First-principles data

## monoclinic NiP2 (space group C2/c), +3% equibiaxial strain in (010)
DFT-PBEsol results
mean atomic volume: 15 A^3/atom
measured: unstrained NiP2 (C2/c): volume = 14.50 Å³/atom (diffraction)

## Ag1 Lu1 O1 (space group P4/nmm)
SOGGA results
formation energy: -2.0 eV/atom